First-principles data

PET-OMat-S+D3(BJ) (machine-learned potential) gives LiCsClBr in R3m a volume of 29 Å³/atom.
GFN1-xTB (tight binding) gives Al2In2PAs3 in R3m a volume of 24 Å³/atom.
PET-OMat-S (machine-learned potential) gives InAuSb2 in P3m1 a volume of 33 Å³/atom.
Tersoff (force field) gives SiC in Amm2 a volume of 11 Å³/atom. When SiC (24-layer polytype, R3m) is measured, the volume is 10.37 Å³/atom (diffraction).
PET-OMat-S (machine-learned potential) gives VTiW2O8 in Immm (remark: not the ground state; doubtful: it relaxed to a cell whose proportions differ from the given one's by over 8%) a volume of 12 Å³/atom.
PET-MAD-S 1.6+D3(BJ) (machine-learned potential) predicts that Cd3S2Se in P3m1 has a volume of 26 Å³/atom.
CHGNet 0.3.0 (machine-learned potential) gives GeSiO4 in I41md (-1% biaxial strain in the (001) plane) a volume of 9 Å³/atom.
PET-OMat-S (machine-learned potential) gives Pb6S5Se in C2/m (+1.5% equibiaxial strain in (001)) a volume of 28 Å³/atom.
SevenNet-0 (machine-learned potential) gives Al5CuNi2IrCo in Pm a volume of 13 Å³/atom.
MACE-MPA-0 (machine-learned potential) predicts that Al2GaInO6 in R3 (uniaxial strain ∥ [1-100]: +4.5%) has a volume of 10 Å³/atom.
DFT-PBEsol gives cadmium sulphide (CdS) in P63mc a volume of 25 Å³/atom. In the lab, CdS (F-43m) shows a volume of 24.81 Å³/atom (diffraction).
PET-OMat-S (machine-learned potential) predicts that Pb2WMoO8 in I-4 (+3% biaxial strain in the (100) plane) has a volume of 16 Å³/atom.
DFT-PBE gives TiHfSr2O6 in Pmm2 a volume of 13 Å³/atom.
SevenNet-0 (machine-learned potential) gives Hg2SSe in P3m1 a volume of 29 Å³/atom.
PET-OMat-S (machine-learned potential) gives CuBiRb2Cl6 in Fm-3m a volume of 29 Å³/atom.
MACE-MPA-0 (machine-learned potential) gives H2Cd2SiO5 in Imm2 a volume of 15 Å³/atom.
DFT (LDA) gives Zn2PBr in R3m a volume of 22 Å³/atom.
PET-MAD-S 1.6 (machine-learned potential) gives CsCl-type MgAu a volume of 18 Å³/atom. In experiments on it, the volume is 17.31 Å³/atom (diffraction).
SevenNet-l3i5 (machine-learned potential) predicts that C15 ZrV2 in Fd-3m (-1% biaxial strain in the (110) plane) has a volume of 17 Å³/atom. Experiment gives unstrained ZrV2 (Fd-3m) a volume of 17.15 Å³/atom (diffraction).
PET-OMat-S (machine-learned potential) gives beta1-NiZn in P4/mmm (+1.5% uniaxial strain along [100]) a volume of 12 Å³/atom. Experiment gives unstrained NiZn (P4/mmm) a volume of 12.19 Å³/atom (diffraction).
DFT-PBEsol gives AlInSb2 in P3m1 a volume of 32 Å³/atom.
GFN1-xTB (tight binding) gives SnSi7 in R3m a volume of 23 Å³/atom.
PET-MAD-S 1.6 (machine-learned potential) gives GaBNSb in R3m (at 12 GPa) a volume of 14 Å³/atom.
DFT-PBE predicts that Ruddlesden–Popper Ti2Sr3O7 has a volume of 13 Å³/atom. Experiment gives it a volume of 12.92 Å³/atom (diffraction).
SevenNet-0+D3(BJ) (machine-learned potential) predicts that orthorhombic tridymite (silica) in C2221 has a volume of 15 Å³/atom. Measurements on it find a volume of 15.08 Å³/atom (diffraction).
DFT-PBE gives TiTaN2 in Cm (Imm2 atomic arrangement with 62% mixed pairs) a volume of 10 Å³/atom.
DFT (LDA) gives Ge2In2O5 in P-3m1 a volume of 13 Å³/atom.
PET-MAD-S 1.6 (machine-learned potential) predicts that ZnSiPSb in Pmm2 has a volume of 23 Å³/atom.
Stillinger-Weber (force field) predicts that Zn2SeTe in P-4m2 has a volume of 26 Å³/atom.
MACE-MPA-0 (machine-learned potential) gives lanthana (La2O3) in P6/mmm (P321 starting geometry) a volume of 23 Å³/atom. Measurements on La2O3 (Ia-3) find a volume of 18.62 Å³/atom (diffraction).
r²SCAN+rVV10 gives NaAgSe in P4/nmm a volume of 21 Å³/atom.
CHGNet 0.3.0 (machine-learned potential) gives Ni3Pd in P4/mmm (uniaxial strain ∥ [110]: -3.6%) a volume of 12 Å³/atom.